First-principles data

A sheet of C was studied in DFT-PBEsol, where its average two-dimensional elastic modulus E$_{2D}$ equals 239.5 N/m.
CaFCl (P3m1, trigonal) was studied in DFT (LDA), where its calculated direct band gap equals 4.811 eV.
Within DFT-PBEsol, Mn replacing Ti (MnTi) (site 1 of 3) in Ti$_{3}$NbCN$_{3}$ (R3m, rhombohedral) (1/12 substitution) is found to have a lattice parameter a of 3.022 Å, a lattice constant c of 29.62 Å, a mean distance between the dopant and its 6 nearest neighbours of 2.142 Å and an atomic volume change ΔΩ/Ω$_{0}$ of 0.086 %.
Within revPBE, W$_{6}$Mo (C2/m, monoclinic) (remark: doubtful: it includes the strain energy of another functional's geometry) is found to have a ΔH$_{f}$ of 0.0 eV atom⁻¹.
In the lab, GaSb (P63mc) shows a band gap of 0.84 eV (nanostructure, monochromated valence EELS onset). a (10-10)-oriented wurtzite gallium antimonide surface (film thickness 7.5 Å) was studied in DFT-PBEsol, where its calculated direct band gap equals 0.627 eV.
Within PET-OMat-S (machine-learned potential), a neutral P vacancy (VP) in chalcopyrite magnesium silicon phosphide (pure-element reservoirs, 32-atom supercell) is found to have a formation energy E$_{f}$ of 2.7 eV.
Within DFT-r2SCAN, TaWGe$_{2}$Si$_{2}$ (Cm, monoclinic) is found to have a density of 10.63 g/cm3, a mean nearest-neighbour (NN) spacing of 2.664 Å, a lattice parameter a of 8.781 Å, a b-axis lattice constant of 3.290 Å, a lattice constant c of 12.83 Å and a conventional unit cell angle β of 107.3 deg.
Within DFT-r2SCAN, ordered Mg$_{0.875}$Zn$_{0.125}$ (P-6m2, hexagonal) is found to have a bulk modulus K of 42 GPa.
A neutral Nb interstitial ($\mathrm{Nb_{i}}$) in niobium phosphide (I4$_{1}$md, tetragonal) (36-atom host supercell, P-rich regime) was studied in DFT-PBEsol (remark: doubtful), where its formation energy E$_{f}$ equals 7.0 eV.
Within DFT-PBE, the (11-20) surface of RuIr (P-6m2) (6.8 Å film) is found to have a work function φ of 4.7 eV.
Within DFT-PBE, the (100) surface of Ga4AlAs4Sb (Imm2) (6.2 Å film) is found to have an IP of 4.7 eV.
Within PET-OMat-S (machine-learned potential), YLuV2O8 (I-4) is found to have a polycrystalline shear wave velocity of 3.144 km/s and a Θ$_{D}$ (elastic) of 459.9 K.
Within PW91, In$_{2}$GaAs$_{3}$ (I-4m2, tetragonal) is found to have a calculated band-gap energy of 0.0 eV.
FeB-type titanium monosilicide was studied in DFT-r2SCAN, where its mean atomic volume equals 15 Å^3/atom.
Pt5S7Se3 (P3m1) was studied in DFT (LDA), where its mean density of states in a window of roughly ±0.4 eV centred on E$_{F}$ equals 0.187 states/eV per atom.
Within PET-OMat-S (machine-learned potential), Ga2PSb (R-3m) is found to have a mean atomic volume of 21 Å^3/atom.